We ran HSEsol on HfSr2S4 in Pbam and found that its low-frequency dielectric constant is 27.5.
When Mo2Ba3O9 in R-3c is calculated with HSE, the low-frequency dielectric constant is 19.6.
When TaLaBa2O6 in C2/m is calculated with HSE, the low-frequency dielectric constant is 40.7. As measured, Ba(La0.5Ta0.5)O3 (alloy) has a static permittivity of 37 (ceramic, microwave frequency).
When Bi2WO6 in Aea2 is calculated with HSE, the low-frequency dielectric constant is 38.5. Experiment gives Bi2WO6 (russellite, Pca21) a static permittivity of 60 (298 K).
We ran r2SCAN+D4 on MoZnTeO6 in P21212 and found that its low-frequency dielectric constant is 16.8.
We ran r²SCAN on BaSiO3 in R-3m and found that its low-frequency dielectric constant is 23.8. When BaSiO3 (P212121) is measured, the static permittivity is 11.1 (polycrystal, 92.4% dense, Hakki-Coleman resonator).
We ran r2SCAN+rVV10 on Ga2AgAsSe2 in I-4m2 and found that its low-frequency dielectric constant is 12.0.
We ran r²SCAN on moganite (silica) in C2/c and found that its low-frequency dielectric constant is 4.4. In the lab, SiO2 (amorphous, vitreous silica) shows a static permittivity of 3.8 (293 K).
When X2-scandium oxyorthosilicate in C2/c is calculated with r²SCAN, the low-frequency dielectric constant is 13.3.
We ran HSE on TbSeO3Cl in Pnma and found that its low-frequency dielectric constant is 8.1.
We ran r²SCAN on AlGa2InO6 in C2/c and found that its low-frequency dielectric constant is 10.3.
We ran r²SCAN on Ca3Ga3TaSi2O14 in P321 and found that its low-frequency dielectric constant is 22.8. Experimentally, it has a static permittivity of 21.62 (along c, 295 K, free).
When ZrHf3O8 in P-1 is calculated with r²SCAN, the low-frequency dielectric constant is 18.1.
We ran r²SCAN on monoclinic MoY2O6 and found that its low-frequency dielectric constant is 17.5.
When NiPbIO6 in P312 is calculated with HSE, the low-frequency dielectric constant is 17.6.
When Hf7Sr2O16 in R-3 is calculated with PBE0, the low-frequency dielectric constant is 17.1.
We ran HSE on TiLuO3Br in C2/m and found that its low-frequency dielectric constant is 18.6.
When SrGeTeO6 in P312 is calculated with HSE, the low-frequency dielectric constant is 9.0.
We ran HSE on La2Si3O9 in P63/m and found that its low-frequency dielectric constant is 9.0.
When LaGeSbO6 in P312 is calculated with r²SCAN, the low-frequency dielectric constant is 14.4.
When SnHfO4 in P2/c is calculated with r²SCAN, the low-frequency dielectric constant is 16.1.
When GdScO3 in Pnma is calculated with r2SCAN, with HSE06's ε∞, the low-frequency dielectric constant is 25.8. Experimentally, GdScO3 (Pnma) has a static permittivity of 23.8 (capacitance at room temperature).
We ran r2SCAN, with HSE06's ε∞ on Ruddlesden–Popper Mn2Ca3O7 in Cmc21 and found that its low-frequency dielectric constant is 25.4.
When Gd2ZrO5 in Cmcm is calculated with HSE, the low-frequency dielectric constant is 12.8.